At the PBE level, BaSrNBr (R3m) (-1.2% uniaxial strain along [0001]) shows a computed VBM–CBM gap of 1.50 eV.
According to r2SCAN, intermetallic AuAg₄ (Ccce, No. 68) has a volume per atom of 19.4 Å³ per atom.
According to PBEsol, a freestanding sheet of WSn₃S₇Se (remark: doubtful) has a workfunction of 5.76 eV.
According to r2SCAN, the indium gallium aluminum nitride In₃Ga₂Al₃N₈ (Pm, No. 6) has a directionally averaged hole effective mass (harmonic mean) of 0.532 m₀.
At the PBEsol level, HfSi₅C₆ (P3m1, No. 156) shows a volume per atom of 11.2 Å³ per atom.
At the SCAN level, CoPt₃Ge₂Si₂ (Pm, No. 6) (on the lattice of CoNi3Ge2Si2) shows a DOS within ~0.2 eV of EF of 0.217 states/eV per atom.
According to rev-vdW-DF2, lead sulfide (PbS) (I4/mmm, No. 139) has a volume per atom of 26.5 Å³ per atom. In experiments on PbS (Fm-3m), the volume is 26.15 Å³/atom (diffraction).
According to PBE, Co2Ni2GeSi3 (Pm) has a DOS within ~0.2 eV of EF of 0.375 states/eV per atom.
At the r2SCAN level, hafnium diselenide (HfSe₂) (P2₁/c, No. 14) shows a lowest zone-center optical phonon frequency (negative if imaginary) of 51.51 cm⁻¹.
At the LDA level, B3 zirconium carbide shows a VRH shear modulus G of 33.29 GPa, a VRH Young's modulus of 93.43 GPa, a second-order elastic constant C11 of 184.6 GPa, a second-order elastic constant C12 of 149.4 GPa and a second-order elastic constant C44 of 50.97 GPa. When ZrC (B1, Fm-3m) is measured, the Young's modulus is 400 GPa. When ZrC (Fm-3m) is measured, the shear modulus is 163.5 GPa (isotropic average).
At the PET-OMat-S (machine-learned potential) level, GeBi₂S₂Te₂ (Imm2, No. 44) (remark: without LO-TO splitting) shows a highest phonon wavenumber at q = 0 (without LO–TO splitting) of 297 cm⁻¹.
According to GW (G0W0 from PBE), MgTe (Fm-3m) (started as rocksalt) has a computed VBM–CBM gap of 1.22 eV. As measured, MgTe (phase not stated) has a band gap of 3.49 eV.
At the GW (G0W0 from PBE) level, the indium gallium nitride In₃GaN₄ (Cm, No. 8) shows a computed VBM–CBM gap of 0.63 eV.
At the PBEsol level, intermetallic AuInSn₂ (P4mm, No. 99) shows a unit-cell edge length a of 3.382 Å, a c-axis length of 8.140 Å, a mass density of 9.793 g/cm3, an avg. NN distance rNN of 3.045 Å, a minimum first-shell distance around Au of 2.958 Å and a longest Au–neighbour distance in the first coordination sphere of 3.382 Å.
According to SevenNet-l3i5 (machine-learned potential), the barium strontium zirconium oxide Ba₂SrZr₃O₉ (P3̄m1, No. 164) has a VRH shear modulus G of 85.39 GPa, a VRH Young's modulus of 215.4 GPa, a second-order elastic constant C11 of 261.8 GPa, a second-order elastic constant C12 of 89.50 GPa, a second-order elastic constant C13 of 100.0 GPa and a second-order elastic constant C33 of 249.6 GPa.
At the LAK level, the gallium lutetium oxide GaLu₃O₆ (R3, No. 146) (remark: doubtful: it includes the strain energy of another functional's geometry) shows a formation energy per atom of -3.39 eV per atom.
At the PBEsol level, CuGaW2O8 (P2) (-1.5% biaxial strain in the (001) plane) shows a longest W–neighbour distance in the first coordination sphere of 2.034 Å and a perpendicular strain ε⊥ along the (001) normal of 1.283 %.
At the HSE06@PBE level, 8H-silicon carbide (P6₃mc, No. 186) shows a computed VBM–CBM gap of 2.69 eV. Experimentally, it has a band gap of 2.8 eV (8-layer polytype, optical).
According to r2SCAN+D3(BJ), InGaSeTe (R3m) (-3% biaxial strain in the (0001) plane) has a volume per atom of 28.7 Å³ per atom.
At the rev-vdW-DF2 level, brucite-type H₂MnO₂ (remark: not the ground state) shows a volume per atom of 8.8 Å³ per atom. Experimentally, it has a volume of 8.20 Å³/atom (300 K, diffraction).
At the rev-vdW-DF2 level, WMo3Se2Te6 (Pm) (+1% biaxial strain in the (001) plane) shows an energy relative to the unstrained structure of 2.286 meV atom⁻¹ and a mean in-plane normal stress in the tension-positive convention of 1.570 GPa.
According to PET-OMat-S+D3(BJ) (machine-learned potential), SnSi₃C₄ (P3m1, No. 156) has a VRH shear modulus G of 144.3 GPa, a VRH Young's modulus of 342.3 GPa, a second-order elastic constant C11 of 377.4 GPa, a second-order elastic constant C12 of 88.26 GPa, a second-order elastic constant C13 of 60.70 GPa and a second-order elastic constant C33 of 465.9 GPa.
At the PBEsol level, CeScSi-type GdTiGe (-2% biaxial strain in the (001) plane) shows a perpendicular strain ε⊥ along the (001) normal of 1.365 %.
According to PBE+D3(BJ), a freestanding sheet of lead(II) oxide (PbO) (+2% uniaxial strain along a shortest lattice vector, other dimensions held) has an E_vac − E_VBM of 4.80 eV.
At the HSE06@PBE level, the magnesium indium hafnium oxide MgIn₂HfO₆ (P3̄m1, No. 164) (+2.25% uniaxial strain along [11-20], other dimensions held) shows a computed VBM–CBM gap of 2.90 eV.
According to PBEsol, the zinc scandium aluminum oxide Zn₂ScAl₃O₈ (R3̄m, No. 166) (-0.8% biaxial strain in the (0001) plane) has a computed minimum direct energy gap of 3.556 eV.
According to PET-MAD-S 1.6+D3(BJ) (machine-learned potential), BiSbSTe₂ (R3m, No. 160) (+1% biaxial strain in the (0001) plane) has a volume per atom of 30.8 Å³ per atom.
According to LDA, ZrTi₃Si₂Ge₂ (Pmm2, No. 25) (at 8 GPa) has a DOS within ~0.2 eV of EF of 0.565 states/eV per atom.
According to PBEsol+SOC, In₂SeS (Pmn2₁, No. 31) has a computed minimum direct energy gap of 1.349 eV.
At the PBEsol level, cadmium diarsenide (CdAs₂) (I4₁22, No. 98) (+2% biaxial strain in the (001) plane, other dimensions held) shows an energy relative to the unstrained structure of 4.721 meV atom⁻¹ and a mean in-plane normal stress in the tension-positive convention of 1.638 GPa.
At the PBEsol level, the lead hafnium zirconium oxide Pb₂HfZrO₆ (Amm2, No. 38) (at 12 GPa) shows a computed VBM–CBM gap of 2.50 eV.
At the PBE level, TiCoNi2Al2 (P3m1) (+3% biaxial strain in the (0001) plane, other dimensions held) shows an avg. NN distance rNN of 2.522 Å, a minimum first-shell distance around Al of 2.526 Å and a longest Al–neighbour distance in the first coordination sphere of 3.005 Å.